Task: estimate the GGA-PBEsol result for CaO6Pb2W (C2/m) (remark: without LO-TO splitting).
Answer: highest zone-center phonon 789 cm-1

Task: estimate the PET-OMat-S (machine-learned potential) result for monoclinic NiP2 (C2/c) (+3% biaxial strain in the (010) plane, other dimensions held) (remark: without LO-TO splitting).
Answer: highest zone-center phonon 423 cm-1

Q: What does r²SCAN give for Al5As4In2P3 (R3m) (+1% isotropic strain within the (0001) plane) (remark: without LO-TO splitting)?
A: The highest zone-center phonon is 446 cm-1.

Task: estimate the r²SCAN result for MoO2Y2 (I4/mmm) (remark: not the ground state; without LO-TO splitting).
Answer: highest zone-center phonon 518 cm-1

In experiments on CuInS2 (I-42d), the highest zone-centre phonon is 328 cm⁻¹ (infrared spectroscopy).
Q: What does HSE06 give for chalcopyrite CuInS2 (remark: without LO-TO splitting)?
A: The highest zone-center phonon is 327 cm-1.

Task: estimate the GGA-PBEsol result for MgLaSn (P63/mmc) (remark: without LO-TO splitting).
Answer: highest zone-center phonon 259 cm-1

Task: estimate the GGA-PBEsol result for MgSc2Pd3 (P4/mmm) (at 10 GPa) (remark: without LO-TO splitting).
Answer: highest zone-center phonon 326 cm-1

Task: estimate the HSE06 result for CsF6PtRb (P312) (remark: without LO-TO splitting).
Answer: highest zone-center phonon 592 cm-1

Q: What does HSE06 give for TaW5 (Cmmm) (-2.4% [001] uniaxial strain) (remark: without LO-TO splitting)?
A: The highest zone-center phonon is 235 cm-1.

Task: estimate the r²SCAN result for CuOPPd (P4/nmm) (remark: without LO-TO splitting).
Answer: highest zone-center phonon 508 cm-1

Q: What does r²SCAN give for InAlN2 (Pmm2) (remark: without LO-TO splitting)?
A: The highest zone-center phonon is 759 cm-1.

Q: What does GGA-PBEsol give for Cd2Be2S3Se (R3m) (-1.5% uniaxial strain along [1-100], other dimensions held) (remark: without LO-TO splitting)?
A: The highest zone-center phonon is 618 cm-1.